| crystal | space group | case | method | remark | result | experiment |
|---|---|---|---|---|---|---|
| calcium orthostannate | Pbam, #55 | Y_Sn defect, 1/4 substitution | DFT-HSE06 | doubtful: it includes the strain energy of another functional's geometry | substitution energy E_sub -1.98 eV | - |
| K2TiF5 | Immm, #71 | - | DFT-PBEsol | - | compression modulus 40 GPa | - |
| HfO2 | Pca21 | - | DFT-HSE06 | - | unit-cell edge length a 5.245 Å; unit cell dimension b 5.034 Å; length of lattice vector c 5.061 Å | - |
| MnAu9Ag2 | P4/mmm | neutral O interstitial, 24-atom cell | DFT-r2SCAN | not the ground state | max. displacement of host atoms 0.377 Å | - |
| rutile-type silicon dioxide | - | (110) face, t_film = 8.9 Å | DFT-HSE06 | - | conduction band minimum below the vacuum level 3.32 eV | SiO2 (amorphous): electron affinity = 0.9 eV (300 K, approximate) |
| In9SnBi2 | P4/mmm, #123 | neutral Sn_In defect (site 3 of 4), supercell of 24 atoms | HISS | - | N(E) within ~0.4 eV of EF 0.437 states/eV per atom | - |
| IrPdGe2 | Pmn21, #31 | - | DFT-PBEsol | - | θD from the mean sound velocity 346.1 K | - |
| Bi2As2Se3O4 | Amm2, #38 | - | r2SCAN+rVV10 | doubtful: it includes the strain energy of another functional's geometry | ΔHf -0.69 eV per atom | - |
| Ti5VGa6 | Immm, #71 | neutral Vac_Ga defect (next to 4 Ga, 6 Ti and 2 V), supercell size: 36 atoms, reference: pure elements | r2SCAN+SOC | doubtful: it includes the strain energy of another functional's geometry | E_form 2.55 eV | - |
| Cu2SbPS6 | Cm | - | DFT-HSE06 | doubtful: the cell and its end members may not have kept one structure | energy relative to the composition-weighted average of CuPS3 and CuSbS3 in their C2/m forms 6.610 meV/atom | - |
| Sc6AlGaO | F-43m, #216 | - | SevenNet-0 (machine-learned potential) | - | shear sound speed (polycrystalline) 2.889 km s⁻¹; θD from the mean sound velocity 366.3 K | - |
| Pd2AuSe3 | P-3m1 | - | DFT-PBEsol | - | N(E) within ~0.4 eV of EF 0.368 states/eV per atom | - |
| NiAu2 | I4/mmm, #139 | (110) face, t_film = 10.0 Å | DFT (LDA) | - | electron work function 5.61 eV | - |
| chalcopyrite MgSiP2 | I-42d | - | DFT (LDA) | - | calculated maximum gap around the Fermi energy 1.213 eV; calculated gap between the highest occupied and lowest unoccupied levels 1.213 eV | band gap = 2.34 eV (chalcopyrite, UV-vis-NIR transmittance) |
| Sr6MgAg | I4/mmm, #139 | (100) face, t_film = 5.7 Å | BLYP | doubtful: it includes the strain energy of another functional's geometry | surface energy per unit area 0.39 J/m^2 | - |
| Na6CdGe2 | C2/m | Sb substituting for Cd, 1 in 4 | SG4 | - | N(E) within ~0.4 eV of EF 0.297 states/eV per atom | - |
| Ti6In2O | Fm-3m, #225 | (111) face, t_film = 9.5 Å | r2SCAN+rVV10 | - | electron work function 4.58 eV | - |
| fergusonite yttrium niobate | C2/c, #15 | Se_O defect (3-fold site), 1/16 substitution | DFT-HSE06 | - | unit-cell edge length a 7.233 Å; unit cell dimension b 11.31 Å; length of lattice vector c 5.157 Å; ⟨dNN⟩ at the dopant site 2.465 Å; relative change in volume per atom 6.578 % | - |
| SrRhNiSb2 | P4/nmm, #129 | (100) face, t_film = 4.5 Å | DFT-HSE06 | - | N(E) within ~0.2 eV of EF 0.549 states/eV per atom | - |
| tritin tetroxide | P21/c, #14 | Ru_Sn defect (3-fold site), 1/12 substitution | MS-B86bl | doubtful: it includes the strain energy of another functional's geometry | substitution energy E_sub 4.05 eV | - |
| Cd3Hg3S4Te2 | P3m1, #156 | neutral V_S defect (site 1 of 4), supercell size: 48 atoms, reference: pure elements | MACE-MPA-0 (machine-learned potential) | - | E_form 2.71 eV | - |
| Sc2SbTe | R3m | (11-20) surface, 8.1 Å film | DFT-HSE06 | doubtful: it includes the strain energy of another functional's geometry | surface energy per unit area 0.80 J/m^2 | - |
| SrGaAlSe4 | P4/nbm, #125 | (100) face, t_film = 11.5 Å | HISS | - | calculated minimum direct energy gap 3.574 eV | - |
| ZrSnS3Se | C2/m | In substituting for Sn (next to 4 S and 2 Se), 1 in 4 | DFT (LDA) | doubtful: it includes the strain energy of another functional's geometry | substitution energy E_sub 0.23 eV | - |